DFT results

Q: What does DFT (r2SCAN) give for vacancy-ordered double perovskite rubidium hexachlorostannate (at 0.5 GPa)?
A: The unit-cell parameter a is 10.05 Å, the ρ is 3.284 g/cm^3, the average nearest-neighbor distance ⟨dNN⟩ is 2.690 Å, the shortest Rb–X distance (X in the first shell) is 3.555 Å, the longest center-to-vertex distance in the Rb coordination polyhedron is 3.555 Å and the volumetric strain is -2.992 %.
Experimentally, Rb2SnCl6 (Fm-3m) at ambient pressure has a = 10.14 Å (powder X-ray diffraction).